Computed values

Mo3Ge2Si4 (space group Fmm2, No. 42)
functional: r2SCAN meta-GGA
mass density: 7.224 g/cm³
⟨d_NN⟩: 2.596 Å
a: 4.588 Å
b-axis lattice constant: 13.76 Å
cell length c: 7.943 Å
mean distance between the molybdenum site and the 10 closest atoms: 2.644 Å

TiGeO4 (space group P-4m2, No. 115)
functional: GW (G0W0 from PBE)
calculated bandgap: 3.27 eV

Ba3Ca (space group Pm-3m, No. 221)
functional: DFT (PBEsol)
atomic volume: 48.0 Å³/atom

BaSrZr2O6 (space group P4/mmm, No. 123)
functional: PET-OMat-S (machine-learned potential)
energy difference ΔE with respect to the Amm2 ordered configuration: 2.073 meV per atom

LiMgZnMn3O8 (space group R3m, No. 160), -2.25% biaxial strain in the (0001) plane, other dimensions held
functional: DFT (PBEsol)
electronic density of states near the Fermi level (within about 0.4 eV): 0.203 states/eV per atom
spin polarization P close to the Fermi level: -92.76 %
largest local spin magnetic moment μ_spin: 2.167 Bohr magnetons
strain energy per atom: 13.42 meV per atom
average of the two in-plane principal stresses (tension taken as positive): -9.597 GPa

TaN (space group P-62m)
functional: DFT (PBE)
electronic density of states near the Fermi level (within about 0.2 eV): 0.095 states/eV per atom

ScInGa2O6 (space group R3, No. 146)
functional: GW (G0W0 from PBE)
calculated minimum direct band gap: 4.484 eV

TiNbGe2 (space group Amm2, No. 38), +1.5% biaxial strain in the (100) plane
functional: r2SCAN+SOC
N(E_F): 0.478 states/eV per atom
mean Fermi speed: 5.542 10⁵ m/s

SnGe6C (space group P3m1, No. 156)
functional: r2SCAN meta-GGA
atomic volume: 21.1 Å³/atom

In2AsN (space group P-4m2, No. 115), -2% biaxial strain in the (001) plane
functional: r2SCAN meta-GGA
remark: doubtful
electronic density of states near the Fermi level (within about 0.2 eV): 0.134 states/eV per atom

ScNbO4 (space group P-4m2)
functional: PBE0
calculated minimum direct band gap: 4.357 eV
experiment: ScNbO4 (monoclinic wolframite-type, P2/c): band gap = 4.8 eV (powder, UV-vis diffuse reflectance)

TaO2, sheet
functional: r2SCAN+SOC
electronic density of states near the Fermi level (within about 0.2 eV): 0.841 states/eV per atom

wurtzite AlN (space group P63mc), -1.6% biaxial strain in the (0001) plane
functional: AM05
strain energy per atom: 7.869 meV per atom
average of the two in-plane principal stresses (tension taken as positive): -7.668 GPa

MoW3 (space group Fm-3m), -1% biaxial strain in the (001) plane
functional: DFT (PBEsol)
remark: doubtful: the k-mesh, or the interpolation on it, may be too coarse
electronic density of states near the Fermi level (within about 0.2 eV): 0.509 states/eV per atom
mean Fermi speed: 5.423 10⁵ m/s

Li2Mg (space group Cmcm, No. 63)
functional: DFT-LDA
atomic volume: 19.2 Å³/atom

Na3AuH4O4 (space group Cm, No. 8), on the lattice of Na3AgH4O4
functional: DFT (PBEsol)
⟨d_NN⟩: 1.429 Å
mean distance between the gold site and the 8 closest atoms: 2.455 Å